Calculated properties

RuIr₂Co (P4/mmm, no. 123), (110) face, d_slab = 3.8 Å by HISS (remark: doubtful: the cells may be in different spin or electronic states, so their differences needn't come from the stated change) -> net magnetic moment 1.51 μB/atom
IrCo₅Ni (I4mm, no. 107) by r2SCAN-L -> net magnetic moment 1.32 μB/atom
V₄AgTe₈ (F-43m, no. 216) by DFT-LDA -> net magnetic moment 0.47 μB/atom
Co3Si (Cmcm) by DFT-LDA -> net magnetic moment 0.63 μB/atom
Ni₄Al (Imma, no. 74) by HSE06 hybrid DFT -> net magnetic moment 0.43 μB/atom
Co4Pt5Cu (Cm) by r2SCAN meta-GGA -> net magnetic moment 0.97 μB/atom
IrCo (I4₁/amd, no. 141), (001) face, d_slab = 5.6 Å by r2SCAN meta-GGA -> net magnetic moment 1.30 μB/atom
MnRh₅In₄ (P4/mmm, no. 123), (110) face, d_slab = 6.7 Å by HSE06 hybrid DFT -> net magnetic moment 0.51 μB/atom
MgZnO₂, film with its surfaces parallel to the (001) planes, thickness ≈ 12 Å, indexed as {110} in the underlying cubic cell, Cu substituted for the outermost Zn by DFT-LDA (remark: doubtful: the run may have ended in a false, metastable or unconverged electronic or spin state) -> net magnetic moment 0.00 μB/atom
Co4Ni (Immm), (001) surface, 12.2 Å film by r2SCAN meta-GGA -> net magnetic moment 1.59 μB/atom
Cu2FeSnS4 (I-42m), (100) surface, 5.4 Å film by HSE06 hybrid DFT (remark: not the ground state) -> net magnetic moment 0.50 μB/atom
CrPdAs (P-62m, no. 189), (10-10) face, d_slab = 11.2 Å by r2SCAN meta-GGA -> net magnetic moment 1.13 μB/atom
MnAu₂Ag (I-4m2, no. 119), (100) face, d_slab = 4.0 Å by TASK -> net magnetic moment 1.22 μB/atom
NaFe₂Sb₂ (I4/mmm, no. 139), (100) face, d_slab = 6.9 Å by GGA-PBEsol -> net magnetic moment 0.90 μB/atom
CrIr₂, film with its surfaces parallel to the (001) planes, t_film ≈ 8 Å, surface ∥ parent {0001}_hex, Pd replacing the outermost Ir by r2SCAN meta-GGA (remark: doubtful) -> net magnetic moment 0.81 μB/atom
CdVO₃ (Pnma, no. 62) by BEEF-vdW -> net magnetic moment 0.20 μB/atom; vs measured: net moment 0.2 μB/atom (roughly, at 2 K, by SQUID magnetometry, on a polycrystal)